Simulation summary

Au3InBi (Cc), (101) surface by r²SCAN+rVV10 → surface formation energy 0.73 J/m2
GaSb, doped with 10^20 cm⁻³ Zn, grown at 700 °C with anion share 0.75 and 10^−1 bar of hydrogen, annealed at 400 °C by HSE (33% exact exchange) defect energies in mass action (remark: in holes, at the solubility limit) → base-10 logarithm of the doping limit per cm³ 20.53
tetragonal scandium niobate (I-4, tetragonal) by r2SCAN (remark: without LO-TO splitting) → highest phonon wavenumber at q = 0 (without LO–TO splitting) 842 cm-1
LaRuSi (P4/nmm) by r2SCAN → ρ 6.88 g/cc, energy relative to the most stable decomposition products -32 meV/atom, E_coh per atom 5.81 eV atom⁻¹, N(EF) 0.72 per eV per atom
hexagonal BaMgCu4 (P6/mmm, hexagonal) by PBE → atomic volume 20.0 Å³ per atom
tetragonal Zr2Fe (I4/mcm, tetragonal) by PBE → calculated bandgap energy 0.00 eV [measured: band gap = 0 eV (a metal, no gap)]
tetragonal TlBi(AsO4)2 (I-4, tetragonal) by r²SCAN+rVV10 → calculated bandgap energy 1.87 eV
BiO2 (P-3m1) by PBE → atomic volume 20.2 Å³ per atom [measured: BiO2 (P21/m): volume = 23.80 Å³/atom (298 K, diffraction)]
(311)-oriented rock-salt thorium mononitride surface by r²SCAN+rVV10 → electron work function 2.69 eV [measured: ThN (Fm-3m): work function = 3.1 eV]
tetragonal lanthanum oxytelluride (I4/mmm, tetragonal) by r2SCAN → ΔEf -3.30 eV atom⁻¹
SrMgPt (Pnma) by r2SCAN → ρ 7.09 g/cc, energy relative to the most stable decomposition products 5 meV/atom, E_coh per atom 3.86 eV atom⁻¹, N(EF) 0.32 per eV per atom
TiW4As4 (I4/m) by r2SCAN → net magnetic moment μ 0.00 μB/atom
monoclinic AuInCl6 (C2, monoclinic), no spin by r²SCAN+rVV10 → atomic volume 26.1 Å³ per atom
orthorhombic Mg4Ga3B6 (Pmmm, orthorhombic) by r2SCAN → net magnetic moment μ 0.00 μB/atom
SiGe alloy (Ge content: 27%, Al concentration: 10^20.2/cm³, growth: 600 °C in 10^−1 bar hydrogen, post-growth anneal: 300 °C) by HSE (25% exact exchange in Si, 33% in Ge) defect energies in mass action → log10 of the hole concentration in cm⁻³ 20.20, solute supersaturation Δμ 0.530 eV
(010)-oriented CrB-type ThPt surface by PBE → surface formation energy 1.12 J/m2
CuAlS2:Mg (N_Mg = 10^18 cm⁻³, T_growth = 450 °C, anion share = 1, Cu share = 0.75) by VASP (PBEsol with hybrid band edges) → log10 of the hole concentration in cm⁻³ 12.68, log₁₀(compensating charge density/cm⁻³) 17.84, solute supersaturation Δμ -0.0802 eV
monoclinic Ra2SiS4 (P2_1/m, monoclinic) by r2SCAN → calculated bandgap energy 3.74 eV
hexagonal NaTaO2 (P6_3/mmc, hexagonal) by r2SCAN → ΔEf -2.44 eV atom⁻¹
HfO2: the (−111) surface of monoclinic HfO2 with 5 F and 1 H added, and 2 O removed, structure 80f30d by our DFT code (PBEsol) → energy change from the start -0.98 eV
LaPt2Si2 (P4/nmm) by r2SCAN → ΔEf -1.19 eV atom⁻¹
cubic magnesium cobaltite (Fd-3m, cubic) by r2SCAN → net magnetic moment μ 0.00 μB/atom
orthorhombic lanthanum oxyfluoride (Fddd, orthorhombic) by PBEsol → ΔEf -3.87 eV atom⁻¹ [measured: LaOF (R-3m): formation enthalpy = -1211 kJ/mol, or -4.184 eV/atom (powder, 298 K, oxide melt drop solution calorimetry)]
(110)-oriented cubic Ra2PdAg surface (Fm-3m, cubic) by r²SCAN+rVV10 → electron work function 2.20 eV
monoclinic PbTaF7 (P2_1, monoclinic) by r2SCAN → net magnetic moment μ 0.00 μB/atom
SrAgAs (P63/mmc), (10-12) surface by PBE → surface formation energy 0.62 J/m2
monoclinic KBi2CuTe4 (P2/m, monoclinic) by r2SCAN → calculated minimum direct band gap 0.92 eV
BaCdZnO3 (Imm2) by HSE06 → calculated minimum direct band gap 2.88 eV
SnHClBr(CH3) by Quantum ESPRESSO (B86bPBE-XDM) → crystal lattice energy 74.9 kJ/mol, Vm 80.6 cm³/mol
tetragonal Zn3Te2Br2 (P-4m2, tetragonal) by r²SCAN+rVV10 → ΔEf -0.70 eV atom⁻¹
silicon with gallium and phosphorus concentrations of 10^19.75 and 10^16 cm⁻³ respectively, grown at 1100 °C under a hydrogen partial pressure of 10^−4 bar and post-annealed at 600 °C by our DFT code (r²SCAN) → log10 of the hole concentration in cm⁻³ 19.75, log10 concentration at the solubility limit (at./cm³) 20.39, solute supersaturation Δμ -0.308 eV
rhombohedral Gd2CF (R-3m, rhombohedral) by r2SCAN → ΔEf -1.67 eV atom⁻¹